According to RPBE, AgI in F-43m has a static ε_r of 8. As measured, it has a static permittivity of 10 (sphalerite).

At the r2SCAN+rVV10 level, monazite LaPO4 shows a static ε_r of 12. As measured, it has a static permittivity of 11.1 (ceramic, at microwave frequency).

According to RPBE, α-SnSe has a static ε_r of 23. Experiment gives it a static permittivity of 45 (orthorhombic, distorted NaCl).

According to GGA-PBEsol, Bi4O3(BO3)2 in P21/c has a static ε_r of 35.

According to r2SCAN+D3, stibnite-type Bi2S3 has a static ε_r of 66. In the lab, it shows a static permittivity of 100 (single crystal).

At the PBE+D3 level, orthorhombic CsPbBr3 shows a static ε_r of 18. In experiments on it, the static permittivity is 20.5 (MHz dielectric measurement).

According to r2SCAN+U, with HSE06's ε∞, BaCuB2O5 in C2 (remark: with the DFT code's ε∞) has a static ε_r of 8. In the lab, it shows a static permittivity of 7.3 (ceramic, microwave frequency).

At the DFT-LDA level, LiMnPO4 in Pnma shows a static ε_r of 10.

According to r2SCAN+D3, with HSE06's ε∞, Ba3NiTa2O9 in P-3m1 has a static ε_r of 24. Measurements on it find a static permittivity of 23 (ceramic, at 7 GHz).

At the revPBE+D3 level, rock-salt RbI shows a static ε_r of 5. Experiment gives it a static permittivity of 4.94.

According to GGA-PBE, ZrSe3 in P21/m has a static ε_r of 13.

At the B3LYP level, γ-CuBr in F-43m shows a static ε_r of 8. Experiment gives it a static permittivity of 8 (zincblende, at 3 MHz).

According to r²SCAN, antifluorite Mg2Sn has a static ε_r of 22. Measurements on it find a static permittivity of 23.75.

At the DFT-LDA level, BaY2ZnO5 in Pnma shows a static ε_r of 19. As measured, it has a static permittivity of 15.4 (ceramic, microwave frequency).

According to r2SCAN0, 1:2 ordered perovskite Ba3MgNb2O9 has a static ε_r of 35. In the lab, it shows a static permittivity of 32 (complex perovskite, ceramic, microwave frequency).

According to r²SCAN, zabuyelite (Li2CO3) in C2/c has a static ε_r of 5. In the lab, Li2CO3 (C2/c) shows a static permittivity of 4.9 (291 K, at 0.2 MHz).

According to HSE06+D3, X2-Y2SiO5 in C2/c has a static ε_r of 11. Measurements on it find a static permittivity of 11.47 (greatest principal value, infrared generalized ellipsometry).

At the HSE level, fergusonite LaNbO4 in C2/c shows a static ε_r of 16. Experimentally, it has a static permittivity of 19.3 (ceramic, microwave frequency).

According to PBE+D3, TbPO4 in I41/amd has a static ε_r of 9. As measured, TbPO4 (I41/amd) has a static permittivity of 8.5 (ceramic, microwave frequency).

According to GGA-PBE, rhombohedral PrAlO3 has a static ε_r of 27. Measurements on it find a static permittivity of 23.2 (ceramic, at 10 GHz).

According to PBE+D3, BGO (Bi4Ge3O12) has a static ε_r of 17. In experiments on it, the static permittivity is 16 (cubic, single crystal, unclamped).

According to GGA-PBE, beta-Bi2Mo2O9 has a static ε_r of 41. In experiments on it, the static permittivity is 38 (ceramic, at microwave frequency).

According to HSEsol, zinc-blende GaAs in F-43m has a static ε_r of 13. Experiment gives GaAs (F-43m) a static permittivity of 13.2 (298 K).

According to DFT-LDA, β-PbF2 has a static ε_r of 24. In experiments on it, the static permittivity is 29.3 (cubic, temperature doubtful, printed as about 20 K).